{"compound": "Ca4NiPt3Ga2", "space_group": "No. 8", "method": "PBEsol", "formation energy per atom [eV per atom]": -0.79}
{"compound": "Mg3BeAs2O", "space_group": "No. 123", "method": "MACE-MPA-0 (machine-learned potential)", "formation energy per atom [eV per atom]": -0.75}
{"compound": "tetragonal palladium(II) oxide", "method": "OFR2", "volume per atom [Å^3/atom]": 12.4, "experimental value": "volume 12.23 Å³/atom (diffraction)"}
{"compound": "KLaTl2I6", "space_group": "R3", "method": "PBEsol", "remark": "without LO-TO splitting", "highest optical phonon frequency at Γ [cm^-1]": 130}